r2SCAN predicts that monoclinic BaCd$_{2}$LiMgSb$_{4}$Y (P2$_{1}$/m) has a computed band gap of 0.39 eV.
HSE06 gives tetragonal C$_{2}$MnN$_{2}$Si$_{3}$ (P$\bar{4}$m2) a computed band gap of 2.70 eV.
r2SCAN gives orthorhombic strontium peroxide (Immm) a volume of 15.2 Å³ per atom. When SrO2 (I4/mmm) is measured, the volume is 13.76 Å³/atom (diffraction).
r2SCAN gives monoclinic Ga$_{2}$MoSnTa$_{8}$ (C2/c) a bulk modulus of 189 GPa.